Calculations on InGa<sub>2</sub>PSb<sub>2</sub> (P3m1) with DFT-LDA yield a N(E) within ~0.4 eV of E<sub>F</sub> of 0.110 states/eV per atom.

Calculations on a neutral As-on-Zr antisite in TiP-type zirconium monoarsenide (cell size N<sub>atoms</sub> = 32) with DFT (PBE) yield a N(E) within ~0.4 eV of E<sub>F</sub> of 0.376 states/eV per atom.

Calculations on the (0001) surface of α-Ga2O3 (R-3c) (6.7 Å film) with HSE06@PBE yield an ionisation energy of 8.19 eV.

Calculations on a neutral Se-on-Sn antisite in SnPt<sub>2</sub>Se<sub>6</sub> (P-3m1) (cell size N<sub>atoms</sub> = 36) with DFT (PBE) yield a N(E) within ~0.4 eV of E<sub>F</sub> of 0.193 states/eV per atom.

With MS2, we obtain for the (110) facet of FeMn (Pm-3m) (d<sub>slab</sub> = 5.9 Å) a spin polarisation in the vicinity of the Fermi level of -28.02 % and a maximum site-projected spin moment of 3.493 μ_B.

With DFT (PBEsol), we obtain for a neutral O monovacancy (next to 1 Si) in Zr<sub>2</sub>SiGeO<sub>8</sub> (C2) (24-atom supercell, referenced to the pure elements) (remark: doubtful: it relaxed to a cell whose proportions differ from the given one's by over 8%) an E<sub>form</sub> of 5.84 eV.

With HSE03, we obtain for the (11-20) facet of CuPt-ordered InAlP<sub>2</sub> (d<sub>slab</sub> = 4.0 Å) a computed band gap of 2.56 eV. In the lab, In0.5Al0.5P (zincblende random alloy, F-43m) shows a smallest direct gap of 2.6 eV (film, low-temperature optical absorption).

Calculations on a neutral S vacancy (site 3 of 4) in HfSnS4 (P3m1) (24-atom cell) with PBE0 (remark: doubtful: the moment doesn't fit the electron count, so bands are partly filled on this k-mesh) yield a computed largest gap near E<sub>F</sub> of 1.098 eV, a computed energy gap between occupied and unoccupied states of 0.000 eV, a total spin moment per cell of 1.5 μ_B and a maximum site-projected spin moment of 0.185 μ_B.

With PBE+D3, we obtain for Ba<sub>2</sub>Sr<sub>3</sub>CdO<sub>6</sub> (Pmm2) (remark: doubtful) a reciprocal of the direction-averaged inverse hole effective mass of 0.901 mₑ.

Calculations on a neutral Bi monovacancy (next to 3 Ga and 1 In) in InGa<sub>2</sub>Bi<sub>3</sub> (P3m1) (cell size N<sub>atoms</sub> = 24) with SCAN yield a N(E) within ~0.4 eV of E<sub>F</sub> of 0.344 states/eV per atom.

Calculations on the (110) surface of Cu (Fm-3m) (7.6 Å film) with WC yield a computed band gap of 0.00 eV. Experimentally, bulk Cu (Fm-3m) has a band gap of 0 eV (a metal, no gap).

Calculations on MoP2 (C2/m) with DFT (PBEsol) yield a cell length a of 8.437 angstrom, a unit-cell edge length b of 3.124 angstrom, a c-axis length of 7.445 angstrom, a ρ<sub>calc</sub> of 6.123 g/cm³, an average nearest-neighbor distance ⟨d<sub>NN</sub>⟩ of 2.380 angstrom and a lattice angle β of the conventional cell of 119.2 °. In the lab, it shows c = 7.472 Å (X-ray diffraction, on the paper's own axes).

Calculations on Zn<sub>3</sub>CdTe<sub>4</sub> (P-43m) with DFT-LDA yield a ρ<sub>calc</sub> of 5.995 g/cm³, an average nearest-neighbor distance ⟨d<sub>NN</sub>⟩ of 2.626 angstrom, a cell length a of 6.099 angstrom, a mean bond length at the Cd site for 4-fold coordination of 2.742 angstrom and a mean bond length at the Zn site for 4-fold coordination of 2.609 angstrom.

With DFT (PBEsol), we obtain for the (11-20) surface of InScZnO4 (R3m) (5.1 Å film) an ionisation energy of 5.43 eV.

Calculations on the (010) facet of PdNiGaAs (Pmn2<sub>1</sub>) (d<sub>slab</sub> = 5.6 Å) with DFT (r2SCAN) (remark: doubtful) yield a N(E) within ~0.2 eV of E<sub>F</sub> of 0.422 states/eV per atom.

Calculations on a thin (100)-oriented layer of WGeSi (t ≈ 8 Å, outermost Ge atoms replaced with Pd) with DFT (PBEsol) yield an average nearest-neighbor distance ⟨d<sub>NN</sub>⟩ of 2.581 angstrom, a vertical distance between the top and bottom atoms of 6.698 angstrom and a d<sub>NN</sub> between a substituted site and the rest of the film of 2.629 angstrom.

Calculations on the (11-20) surface of Ag3Ge (P-6m2) (8.6 Å film) with DFT-LDA (remark: doubtful) yield a N(E) within ~0.2 eV of E<sub>F</sub> of 0.346 states/eV per atom.

With PET-OMat-S+D3(BJ) (machine-learned potential), we obtain for GaAlAsSb (Pm) a G<sub>H</sub> of 31.96 GPa, a VRH-averaged elastic modulus E of 81.05 GPa, a highest Gamma-point phonon wavenumber of the calculated cell of 364.1 cm⁻¹, a Poisson's ratio from the Hill-averaged bulk and shear moduli of 0.268, an empirically estimated Vickers hardness of 4.827 GPa and a polycrystalline longitudinal elastic wave velocity v<sub>l</sub> of 4.628 km/s.

Calculations on HfZrN<sub>2</sub> (P-6m2) with vdW-DF-C09 yield a N(E) within ~0.4 eV of E<sub>F</sub> of 0.271 states/eV per atom.

Calculations on a substitutional B impurity at the Sn site in zinc-blende SnSi (substitution level 1/16) with DFT-LDA (remark: doubtful: it includes the strain energy of another functional's geometry) yield a substitution energy E<sub>sub</sub> of 0.60 eV.

Calculations on C40 tantalum disilicide (P6<sub>4</sub>22) with DFT (PBEsol) yield a N(E) within ~0.2 eV of E<sub>F</sub> of 0.367 states/eV per atom.

With DFT (PBEsol), we obtain for the (010) facet of W<sub>2</sub>MoN<sub>3</sub> (Cm) (d<sub>slab</sub> = 8.6 Å) (remark: doubtful: it includes the strain energy of another functional's geometry) a surface energy γ of 2.17 J/m^2.

Calculations on a substitutional Sb impurity at the Se site (3-fold site) in a sheet of bismuth selenide (Sb doping level: 16.7%) with WC (remark: doubtful) yield a vacuum work function of 5.20 eV.

Calculations on Cu<sub>3</sub>Sn (P6<sub>3</sub>/mmc) with SevenNet-0 (machine-learned potential) yield a ΔE<sub>f</sub> of -0.01 eV per atom. In experiments on Cu3Sn (ε), the formation enthalpy is -31 kJ/mol (298 K).

With DFT (PBE), we obtain for K<sub>2</sub>TaBiO<sub>6</sub> (Fm-3m) a bulk elastic modulus of 133 GPa.

With PBE+D4, we obtain for the (110) facet of fluorite-type Al<sub>2</sub>Cu (d<sub>slab</sub> = 6.1 Å) a computed band gap of 0.00 eV. When bulk Al2Cu (Al2Cu type, I4/mcm) is measured, the band gap is 0 eV (a metal, no gap).

With DFT (r2SCAN), we obtain for an atomically thin sheet of tungsten disulfide (+1.2% in-plane biaxial strain) an ionisation energy of 5.90 eV.

With DFT (PBE), we obtain for a substitutional In impurity at the Si site in Ti<sub>2</sub>SiGe (Pmmm) (substitution level 1/8) a N(E) within ~0.4 eV of E<sub>F</sub> of 0.680 states/eV per atom.

Calculations on a substitutional In impurity at the Cd site in sphalerite-type cadmium selenide (substitution level 1/16) with DFT (PBE) (remark: doubtful: the moment doesn't fit the electron count, so bands are partly filled on this k-mesh) yield a total spin moment per cell of 0.504 μ_B and a maximum site-projected spin moment of 0.121 μ_B.

With DFT (PBE), we obtain for the (010) facet of CoFe (Cmmm) (d<sub>slab</sub> = 12.1 Å) a magnetic moment of 2.25 μ_B/atom.

Calculations on the (10-10) facet of ScHf<sub>5</sub> (P-62m) (d<sub>slab</sub> = 19.1 Å) with DFT (PBE) (remark: doubtful: it includes the strain energy of another functional's geometry) yield a surface energy γ of 2.11 J/m^2.

Calculations on the (11-20) surface of HgZnSe2 (P3m1) (8.3 Å film) with DFT-LDA (remark: doubtful: it includes the strain energy of another functional's geometry) yield a surface energy γ of 0.29 J/m^2.